Simulation summary

Formula  Space group  Case  experiment  Theory  Result
SrCu<sub>9</sub>Au<sub>4</sub>  I4/mcm  -  -  GGA-PBEsol  e-ph-limited resistivity at 300 K, minimised over current direction 7.34 μΩ-cm; electrical resistivity anisotropy ratio (max/min) 1.47; electron-phonon resistivity at 77 K in the Ziman approximation 1.51 μΩ-cm; temperature coefficient of the phonon-limited resistivity at 300 K 0.353 % per K; Drude scattering time τ at 300 K 25.8 fs; ħω_p (PBEsol) 4.80 eV
LuCo<sub>2</sub>Si<sub>2</sub>  P4/nmm  -  -  r²SCAN  B<sub>0</sub> 169 GPa
MoO<sub>3</sub>  P6<sub>3</sub>  -  MoO3 (Pnma): formation enthalpy -745.3 kJ/mol, or -1.931 eV/atom (298 K, Kubaschewski thermochemical tables)  HSEsol  formation energy per atom -1.85 eV atom⁻¹
GeSi<sub>2</sub>Se<sub>6</sub>  C2/c  -  -  HSEsol  net magnetization 0.00 μ_B/atom
InVO4  Cmcm  temperature: 300  -  HSE  κ<sub>L</sub>,c (300 K, BTE, HSE06) 10.59 W/m·K
Ca<sub>4</sub>MgAl<sub>10</sub>C<sub>10</sub>  R3m  -  -  r²SCAN  elastic shear modulus 113 GPa; tensile modulus 264 GPa
BaPdCu  P-6m2  -  -  r2SCAN+rVV10  net magnetization 0.00 μ_B/atom
Bi<sub>3</sub>NbO<sub>7</sub>  P-1  -  -  r²SCAN  optical dielectric constant calculated with r2SCAN 5.97
CaBiTiNbO<sub>6</sub>  R3  -  -  r²SCAN  elastic shear modulus 71 GPa; tensile modulus 188 GPa
PbTh<sub>3</sub>O<sub>8</sub>(111)  P4/nbm  -  -  r²SCAN  specific surface energy 1.12 J/m2
ZnSeS  P2<sub>1</sub>3  -  -  r²SCAN  volumetric mass density 5.09 g/cc; ΔE vs. competing phases 200 meV per atom; atomization energy per atom 2.77 eV atom⁻¹
YAgS<sub>2</sub>  P-3m1  -  -  G0W0@r2SCAN (with r2SCAN's spin-orbit coupling added)  theoretical smallest direct gap from G0W0 with spin-orbit coupling 2.71 eV; theoretical energy difference between the lowest direct and fundamental quasiparticle gaps (G₀W₀ including spin–orbit coupling) 0.19 eV